Simulation summary

As1 La1 O1 Rh1 (#129) was studied in GGA-PBE, where its ΔHf equals -1.98 eV atom⁻¹. Within r²SCAN+rVV10, orthorhombic perovskite NaCoF₃ is found to have an average volume per atom of 11.4 A^3/atom. In the lab, NaCoF3 (Pnma) shows a volume of 11.83 Å³/atom (293 K, diffraction). AlTaO4 (P2/c) was studied in r²SCAN, where its calculated bandgap energy equals 4.23 eV. Br1 Eu2 F3 (#164) was studied in r²SCAN, where its average volume per atom equals 18.3 A^3/atom. Cl1 K1 O4 Si2 (#166) was studied in r²SCAN+rVV10, where its average volume per atom equals 20.0 A^3/atom. Ba1 I3 Li1 (#63) was studied in HSE, where its calculated smallest direct gap equals 4.40 eV. Fe2 Mn3 Si3 (#193) was studied in r²SCAN, where its average volume per atom equals 12.2 A^3/atom. I6 K3 Lu1 (#5) was studied in r²SCAN+rVV10, where its average volume per atom equals 44.9 A^3/atom. Cs2 Se1 Te1 (#44) was studied in r²SCAN+rVV10, where its ΔHf equals -1.07 eV atom⁻¹. As1 K1 Sn1 (#215) was studied in r²SCAN, where its ρ equals 4.06 g/cm^3, its signed distance to the hull of all other phases (positive above) equals 118 meV atom⁻¹ and its cohesive energy per atom equals 2.71 eV atom⁻¹. Ga1 N4 P1 Zn2 (#121) was studied in r²SCANh, where its total magnetic moment per atom equals 0.00 μB/atom. KMo2F7 (C2) was studied in r²SCAN+U, where its maximum local moment m_max equals 1.59 Bohr magnetons, its net magnetization equals 0.00 T and its energy by which FM order is favored over the best competing order equals -27 meV per magnetic atom. Within r²SCAN, Mo2 O12 V3 (#2) is found to have a maximum local moment m_max of 1.52 Bohr magnetons, a net magnetization of 0.00 T and an energy by which FM order is favored over the best competing order of -8 meV per magnetic atom. Within r²SCAN+U+V, F14 Fe5 (#65) (element: Fe) is found to have an average linear-response Hubbard U (r2SCAN) of 5.18 eV and a mean linear-response V (metal–ligand, r2SCAN) of 1.35 eV. Si5 U6 (#12) was studied in r²SCAN, where its total magnetic moment per atom equals 0.00 μB/atom. Within r²SCAN, Sr2CuSi3 (P6/mmm) is found to have a ΔHf of -0.54 eV atom⁻¹. O12 Pb2 Th5 (#139) was studied in DD-r²SCANH with spin-orbit coupling, where its DD-r2SCANH minimum direct gap minus fundamental gap equals 0.33 eV. Hf1 Ni1 Si1 (#62) was studied in GGA-PBE, where its ΔHf equals -0.89 eV atom⁻¹. Within r²SCAN+U, Ge1 Na2 O5 V1 (#129) (remark: the magnetic order is undecided) is found to have a maximum local moment m_max of 0.72 Bohr magnetons, a net magnetization of 0.00 T and an energy by which FM order is favored over the best competing order of 0.0 meV per magnetic atom. HfB (Cmcm) was studied in GGA-PBE, where its bulk modulus B0 equals 196 GPa. Na2Gd2MgS5 (Cmcm) was studied in GGA-PBE, where its average volume per atom equals 24.4 A^3/atom. Br1 S1 W1 (#216) was studied in HSE, where its calculated smallest direct gap equals 1.93 eV. H2 Li1 Rb1 (#129) was studied in GGA-PBE, where its total magnetic moment per atom equals 0.00 μB/atom. Within GGA-PBE, Hf2 S1 (#194) (compare: mixture) is found to have a PBE-optimized volume of 19.55 A^3/atom and an energy of formation calculated with the PBE functional of -1.026 eV atom⁻¹.